First-principles data

Co₃O₆Sn [R3] by r²SCAN+U => highest magnetic moment on any atom 2.97 Bohr magnetons, magnetization 0.00 T, E(lowest non-FM order) − E(FM) -17 meV per magnetic atom
CrH₈Mg₂ [I-42m] by DFT-r2SCAN => atomic volume 7.5 Å³ per atom
CaGeRa [Pnma] by DFT-HSE06 => theoretical bandgap energy 0.69 eV
Pd₂Si₄Y₃Zn₂ [C2/m] by DFT-r2SCAN => modulus of rigidity 75 GPa, Young's modulus (Y) 184 GPa
CrF₅OV [P2₁] by DFT-PBE => atomic volume 12.9 Å³ per atom
CuF₃Rb [I4/mcm] by DFT-r2SCAN => atomic volume 14.2 Å³ per atom
NdRhSn [P-62m] by DFT-PBE (remark: 4f moments left out) => magnetic moment 0.00 μB per atom
P₂Si [P2] by r²SCAN+rVV10 => theoretical bandgap energy 0.00 eV; vs experiment: P2Si (phase not stated): band gap = 2.0 eV
MgMoO₄ [F-43m] by G0W0 with the Bethe-Salpeter equation (from r²SCAN) => lowest direct exciton energy (G0W0+BSE) 4.58 eV, theoretical binding energy of the exciton associated with the optical gap 3.69 eV
PbSn2BrF5 [Cm] by r²SCAN+rVV10 => ρ_calc 6.23 g/cm³, energy relative to competing phases 7 meV atom⁻¹, cohesive energy of the solid 4.02 eV atom⁻¹
GaLa [Pnma] by DFT-r2SCAN => enthalpy of formation -0.69 eV atom⁻¹
BCo₂ [I4/mcm] by DFT-PBE => highest magnetic moment on any atom 1.08 Bohr magnetons, magnetization 0.92 T, magnitude of the spin polarization at the Fermi level 47 %, E(lowest non-FM order) − E(FM) 14 meV per magnetic atom; vs experiment: ordered moment = 0.8 μB (tetragonal CuAl2-type, for Co), saturation moment per atom = 0.507 μB (Al2Cu type, bulk magnetic measurements)
CaO₃Re [Pnma] by DFT-PBEsol => magnetic moment 0.00 μB per atom
B₂BaHfO₆ [R-3] by DFT-r2SCAN => enthalpy of formation -3.21 eV atom⁻¹
CrMo₂O₆ [P4₂/mnm] by DFT-PBE => atomic volume 10.7 Å³ per atom
ISTl₃ [P4/nmm] by rev-vdW-DF2 => theoretical bandgap energy 0.82 eV
La4Y2OsPb2 [Immm] by DFT-r2SCAN => magnetic moment 0.00 μB per atom
InLiS₂ [Fd-3m] by DFT-r2SCAN => enthalpy of formation -1.09 eV atom⁻¹
Mn₇O₄₄Re₈Sr₁₀ [P-3] by r²SCAN+U => enthalpy of formation -2.40 eV atom⁻¹
BNa₃O₃ [Pmmn] by DFT-HSE06 => enthalpy of formation -1.92 eV atom⁻¹
Ti3GaB4 [P-6m2] by DFT-PBE => ρ_calc 4.98 g/cm³, energy relative to competing phases 2 meV atom⁻¹, cohesive energy of the solid 6.35 eV atom⁻¹, electronic DOS g(E_F) 0.28 per eV per atom
Co₉FeGe₂₀ [R-3m] by DFT-r2SCAN => magnetic moment 0.00 μB per atom
GdO₄Pd₂ [I4₁/a] by DFT-r2SCAN => enthalpy of formation -1.76 eV atom⁻¹
SrCaRe2O6 [P21/m] by DFT-r2SCAN => highest magnetic moment on any atom 1.20 Bohr magnetons, magnetization 0.00 T
Te₂Tl₂Zn [I-42d] by r²SCAN+rVV10 => magnetic moment 0.00 μB per atom
CsF₆FeHg [F-43m] by r²SCAN+U => enthalpy of formation -2.38 eV atom⁻¹
Br₂IRb [Pa-3] by r²SCAN+rVV10 => atomic volume 38.2 Å³ per atom
RbNbF6 [I41] by DFT-PBE => ρ_calc 1.70 g/cm³, energy relative to competing phases 52 meV atom⁻¹, cohesive energy of the solid 4.98 eV atom⁻¹
Ac2NiTiO6 [R-3] by DFT-HSE06 => theoretical minimum direct band gap 4.59 eV
RbFeS2 [C2/c] by DFT-r2SCAN => highest magnetic moment on any atom 3.27 Bohr magnetons, magnetization 0.00 T, E(lowest non-FM order) − E(FM) -587.7 meV per magnetic atom; vs experiment: ordered moment = 1.83 μB (for Fe, ordered moment quoted from Bronger and co-workers)
Si₃ThY₂ [Cmcm] by DFT-r2SCAN => ρ_calc 6.01 g/cm³, energy relative to competing phases 30 meV atom⁻¹, cohesive energy of the solid 5.51 eV atom⁻¹, electronic DOS g(E_F) 0.54 per eV per atom
Pb5Ta2O8I4 [P1] by r²SCAN+rVV10 => magnetic moment 0.00 μB per atom